{"formula": "W3Se3S2Te", "sg": "Cm, #8", "case": "[100]–[010] shear strain: +4.5%", "xc": "r2SCAN+D3(BJ)", "average electron effective mass [m₀]": 0.63}
{"formula": "C10H24N2O4", "sg": "C2/m, #12", "xc": "HLE16", "remark": "doubtful", "hole effective mass m_h* harmonically averaged over directions [m₀]": 6.478}
{"formula": "perovskite MgGeO3", "sg": "Pnma", "xc": "rigid-ion Morse (force field)", "lowest Γ-point phonon frequency excluding acoustic modes (imaginary reported as negative) [cm⁻¹]": 129.8}
{"formula": "MnFe2PtNi2", "sg": "P4mm", "case": "-1% biaxial strain in the (001) plane", "xc": "PBEsol", "remark": "doubtful", "mean atomic volume [Å³/atom]": 11.8}
{"formula": "K-Ba-Bi compound KBaBi", "sg": "F-43m, #216", "xc": "PBEsol", "E_f [eV/atom]": -0.69}
{"formula": "AsCl5", "sg": "C2/m, #12", "case": "external pressure of 2 GPa", "xc": "r2SCANh", "calculated E_g [eV]": 2.26}
{"formula": "YGaH6 (yttrium gallium hydride)", "sg": "Fm-3m, #225", "xc": "PBEsol", "E_f [eV/atom]": 0.04}
{"formula": "C3H9ClPb", "sg": "P21/m, #11", "xc": "PBEsol+D3(BJ)", "average electron effective mass [m₀]": 0.69}
{"formula": "Pt2ZnSi2 (platinum zinc silicide)", "sg": "C2/m, #12", "xc": "PBEsol", "elastic Debye temperature θ_D [K]": 316.5}
{"formula": "CdHg2Zn2Se5", "sg": "R3m", "case": "R3m order with 0% unlike pairs", "xc": "PET-MAD-S 1.6+D3(BJ) (machine-learned potential)", "mean atomic volume [Å³/atom]": 26.2}
{"formula": "USAs", "sg": "P4/nmm, #129", "xc": "PBEsol", "mean atomic volume [Å³/atom]": 19.1, "experimental value": "volume 20.18 Å³/atom (diffraction)"}
{"formula": "Ta2MoS2Se4", "sg": "P3m1", "xc": "r2SCAN+rVV10", "density of states N(E) averaged over approximately E_F ± 0.2 eV [states/eV per atom]": 0.512}
{"formula": "BaIn2SnO6 (barium indium tin oxide)", "sg": "R-3, #148", "case": "constrained to the SrIn2SnO6 lattice", "xc": "HLE17", "average electron effective mass [m₀]": 0.42}
{"formula": "Sc4SiGeS2", "sg": "Cmmm, #65", "xc": "PET-MAD-S 1.6 (machine-learned potential)", "lowest Γ-point phonon frequency excluding acoustic modes (imaginary reported as negative) [cm⁻¹]": 125.8}
{"formula": "LaNd2SnO (lanthanum neodymium tin oxide)", "sg": "P4/mmm, #123", "xc": "SevenNet-0 (machine-learned potential)", "lowest Γ-point phonon frequency excluding acoustic modes (imaginary reported as negative) [cm⁻¹]": 38.61}
{"formula": "Ru3Ir2Si5", "sg": "C2/m", "case": "on the lattice of Co3Ir2Si5", "xc": "r²SCAN", "mean nearest-neighbor separation [Å]": 2.350, "avg. 1NN shell distance (Ru site) [Å]": 2.538}